Computed values

Formula & Symmetry & Functional & Remark & Result & observed \\
\hline
LiP5 & Pna21 & MACE-MPA-0 (machine-learned potential) & - & volume per atom 19.0 Å3/atom & volume 18.74 Å³/atom (diffraction) \\
InO$_4$ScZn & R3m, no. 160 & LDA & doubtful: it includes the strain energy of another functional's geometry & enthalpy of formation -2.45 eV/atom & - \\